Calculated properties

According to HSE06+D3, stannite CZTSe has a cell parameter a of 5.623 angstrom and a c lattice constant of 11.315 angstrom. Experimentally, it has a = 5.688, c = 11.338 Å (diffraction).